Simulation summary

crystal	space group	case	functional	remark	result	measured
β-iron monoboride	-	-	LDA	-	net moment 0.61 μB/atom	saturation moment per atom = 0.56 μB (extrapolated to 0 K)
orthorhombic CoFe	Imma, #74	(010) surface, 7.9 Å thick film	GGA-PBEsol	-	density of states within about 0.2 eV of the Fermi level 0.879 states/eV per atom; spin polarisation near the Fermi level -62.42 %; largest spin moment on one atom 2.750 μB	-
Pt7Au	Fm-3m	Pb substituting for Pt (next to 12 Pt), 1 in 28	r²SCAN	-	density of states within about 0.4 eV of the Fermi level 1.077 states/eV per atom	-
hexagonal gadox	P-3m1, #164	-	GGA-PBE	-	volume 17.3 Å³/atom	volume = 17.12 Å³/atom (diffraction)
rhombohedral W4Mo	R-3m, #166	vanadium atom occupying a molybdenum lattice site, 1/7 substitution	PET-MAD-S 1.6 (machine-learned potential)	-	substitution energy -0.43 eV	-
Zr2IrAuSn2	R3m	(11-20) surface, 6.8 Å film	r2SCAN+D3(BJ)-ATM	-	work function 4.33 eV	-
orthorhombic Sn2SiGeO8	Pmmm, #47	-	PBEsol+D3(BJ)	-	volume 10.6 Å³/atom	-
hexagonal MgZnSe2	P63mc, #186	-	GGA-PBE	-	volume 25.2 Å³/atom	-
orthorhombic AuIn2Sn2	Aea2, #41	-	GGA-PBEsol	-	energy of formation -0.13 eV/atom	-
TaW2MoSe8	Pmm2	neutral W vacancy (site 1 of 2), 24-atom cell	GGA-PBE	-	density of states within about 0.4 eV of the Fermi level 0.256 states/eV per atom	-
hexagonal graphite (carbon)	-	freestanding sheet, 3L	rev-vdW-DF2	-	work function 4.47 eV	C (graphene monolayer, P63/mmc): work function = 4.65 eV (monolayer, ultraviolet photoemission spectroscopy)
trigonal Mo4S7Se	P3m1, #156	neutral Va_Se, 48-site supercell	PBE+D3(BJ)	-	calculated widest gap near the Fermi level 0.225 eV; calculated gap between filled and empty levels 0.225 eV	-
YTaO4	P21	F substituting for O (next to 2 Ta), 6.25% F	RPBE	-	net spin moment of the cell 0.980 μB; largest spin moment on one atom 0.227 μB	-
BSbO4	I-4	(100) surface, 7.2 Å film	r²SCAN	-	mean distance to the nearest neighbour 1.519 Å; distance between the film's outermost nuclei 6.013 Å; shortest distance between two atoms 1.374 Å	-
tetragonal TiTaRu2	P4/mmm, #123	-	GGA-PBEsol	without LO-TO splitting	top optical phonon 276 cm-1	-
rhombohedral Ga2SbBi	R3m, #160	(11-20) surface, 9.0 Å thick film	r²SCAN	-	surface energy 0.46 J/m2	-